First-principles data

SCAN predicts that rhombohedral Co2La3 (space group No. 148) (with the lattice vectors of La3Ir2) has a density of states N(E) averaged over approximately E_F ± 0.4 eV of 0.974 states/eV per atom. GGA-PBE gives hexagonal Co4MoTi (space group No. 187) ([0001], [1-100] shear strain component = +3.6%) a density of states N(E) averaged over approximately E_F ± 0.4 eV of 1.534 states/eV per atom, a spin polarisation of the electronic states near the Fermi level of -6.40 %, a maximum spin magnetic moment on a single atom of 1.002 μ_B, a strain-induced change in total energy of 3.471 meV per atom and a shear stress component of 2.514 GPa. BLYP predicts that trigonal ordered W0.5Mo0.5Al5 (space group No. 149) ([11-20], [1-100] shear strain component = +3.38%) has a density of states N(E) averaged over approximately E_F ± 0.4 eV of 0.185 states/eV per atom. DFT-LDA gives hexagonal SbBN2 (space group No. 187) a density of states N(E) averaged over approximately E_F ± 0.4 eV of 0.203 states/eV per atom. LAK predicts that monoclinic ordered PtGe0.125Si0.875 (space group No. 8) (+1% (010) biaxial strain) has a density of states N(E) averaged over approximately E_F ± 0.4 eV of 0.247 states/eV per atom. GGA-PBE predicts that rhombohedral AgIr8La3 (space group No. 160) ((0001) in-plane biaxial strain of +1.5%, no out-of-plane cell relaxation) has a density of states N(E) averaged over approximately E_F ± 0.4 eV of 0.783 states/eV per atom. GGA-PBE predicts that monoclinic Ru2Cu3NaS6 (space group No. 12) ([100], [010] shear strain component = +3.38%) has a density of states N(E) averaged over approximately E_F ± 0.4 eV of 0.526 states/eV per atom, a strain-induced change in total energy of 0.504 meV per atom and a shear stress component of 0.382 GPa. GGA-PBE predicts that trigonal Zn3Cd2SnO6 (space group No. 156) has a density of states N(E) averaged over approximately E_F ± 0.4 eV of 0.076 states/eV per atom. GFN1-xTB (tight binding) gives hexagonal W3NbS8 (space group No. 187) (under 1.5 GPa) a density of states N(E) averaged over approximately E_F ± 0.4 eV of 0.257 states/eV per atom. MS2 gives cubic Sb (space group No. 221) (remark: doubtful) a density of states N(E) averaged over approximately E_F ± 0.4 eV of 0.488 states/eV per atom. SCAN predicts that cubic Te (space group No. 221) has a density of states N(E) averaged over approximately E_F ± 0.4 eV of 0.532 states/eV per atom. GGA-PBE gives monoclinic Cu4AgAs3S4 (space group No. 6) (under 4 GPa) a density of states N(E) averaged over approximately E_F ± 0.4 eV of 0.280 states/eV per atom. DFT-LDA predicts that GeSi5C5Sn (space group P3m1) has a density of states N(E) averaged over approximately E_F ± 0.4 eV of 0.154 states/eV per atom. Experiment gives FePt (P4/mmm) an ordered moment of 2.8 μB (for Fe, by neutron diffraction, on a bulk sample). GGA-PBEsol predicts that fct FePt has a density of states N(E) averaged over approximately E_F ± 0.4 eV of 1.117 states/eV per atom and a maximum spin magnetic moment on a single atom of 2.979 μ_B. PBE+D3(BJ) gives rhombohedral InCuI4 (space group No. 166) a density of states N(E) averaged over approximately E_F ± 0.4 eV of 0.772 states/eV per atom. DFT-LDA gives trigonal Pb2Si4C3Ge3 (space group No. 156) a density of states N(E) averaged over approximately E_F ± 0.4 eV of 0.257 states/eV per atom. AM05 predicts that orthorhombic TaNb2GeO8 (space group No. 25) has a density of states N(E) averaged over approximately E_F ± 0.4 eV of 0.356 states/eV per atom. GGA-PBEsol predicts that monoclinic WTa7C6Si2 (space group No. 8) (uniaxial ε_[001] = +1.6%, ε_⊥ = 0) has a density of states N(E) averaged over approximately E_F ± 0.4 eV of 0.390 states/eV per atom. GGA-PBE predicts that monoclinic GeC (space group No. 6) (-1% uniaxial strain parallel to [100]) has a density of states N(E) averaged over approximately E_F ± 0.4 eV of 0.221 states/eV per atom, a strain-induced change in total energy of 0.839 meV per atom and a uniaxial stress σ (positive in tension) of -1.950 GPa. GGA-PBEsol predicts that monoclinic NiCo7Ta4 (space group No. 12) has a density of states N(E) averaged over approximately E_F ± 0.4 eV of 1.360 states/eV per atom, a spin polarisation of the electronic states near the Fermi level of -4.51 % and a maximum spin magnetic moment on a single atom of 0.200 μ_B. LAK predicts that orthorhombic SnIn3Au2Pd2 (space group No. 38) (+2.4% uniaxial strain parallel to [001]) has a density of states N(E) averaged over approximately E_F ± 0.4 eV of 0.304 states/eV per atom. GGA-PBEsol predicts that orthorhombic TiZr2HfN4 (space group No. 22) has a density of states N(E) averaged over approximately E_F ± 0.4 eV of 0.360 states/eV per atom and a relative energy vs. I4/mmm ordering of -2.753 meV per atom. GGA-PBEsol gives ferberite (FeWO4) (space group P2/c) (no spin) (remark: doubtful) a density of states N(E) averaged over approximately E_F ± 0.4 eV of 0.649 states/eV per atom. GGA-PBEsol gives trigonal C7Si5 (space group No. 156) a density of states N(E) averaged over approximately E_F ± 0.4 eV of 0.182 states/eV per atom. GGA-PBEsol predicts that orthorhombic NiCo3Si8 (space group No. 65) (+2% uniaxial strain parallel to [010]) has a density of states N(E) averaged over approximately E_F ± 0.4 eV of 0.261 states/eV per atom, a strain-induced change in total energy of 2.030 meV per atom and a uniaxial stress σ (positive in tension) of 2.720 GPa. GGA-PBE gives WV7N8 (space group P-3m1) a density of states N(E) averaged over approximately E_F ± 0.4 eV of 0.415 states/eV per atom. GGA-PBE predicts that Zr5Si3 (space group P63/mcm) (on the lattice of Ta5Si3) has a density of states N(E) averaged over approximately E_F ± 0.4 eV of 0.456 states/eV per atom. In experiments on unstrained MnCuSb (cubic, F-43m), the ordered moment is 3.9 μB (for Mn, 4.2 K). BLYP gives tetragonal MnCuSb (space group No. 119) (+3% uniaxial strain parallel to [110]) a density of states N(E) averaged over approximately E_F ± 0.4 eV of 0.376 states/eV per atom and a maximum spin magnetic moment on a single atom of 3.871 μ_B. SCAN gives cubic Au8Ca3 (space group No. 229) (under 1.5 GPa) a density of states N(E) averaged over approximately E_F ± 0.4 eV of 0.384 states/eV per atom. In experiments on GaMn3C (cubic, Pm-3m), the ordered moment is 1.8 μB (for Mn, 4.2 K). PW91 predicts that antiperovskite GaMn3C (space group No. 221) (magnetic moments reversed on every other (111) plane) has a density of states N(E) averaged over approximately E_F ± 0.4 eV of 0.791 states/eV per atom, a maximum spin magnetic moment on a single atom of 2.012 μ_B and an E − E_FM (FM-initialized reference) of -25.81 meV per Mn atom. Experimentally, unstrained MnFeAs (P4/nmm) has an ordered moment of 3.6 μB (for Mn, neutron diffraction). GGA-PBE gives MnFeAs (space group P4/nmm) (-1.5% uniaxial strain along [110]) a density of states N(E) averaged over approximately E_F ± 0.4 eV of 0.775 states/eV per atom, a maximum spin magnetic moment on a single atom of 3.223 μ_B, a strain-induced change in total energy of 1.849 meV per atom and a uniaxial stress σ (positive in tension) of -3.032 GPa. DFT-LDA predicts that orthorhombic Ni5Pt4Fe3 (space group No. 47) (uniaxial ε_[001] = +2.4%, ε_⊥ = 0) has a density of states N(E) averaged over approximately E_F ± 0.4 eV of 1.010 states/eV per atom, a spin polarisation of the electronic states near the Fermi level of -48.71 % and a maximum spin magnetic moment on a single atom of 2.970 μ_B.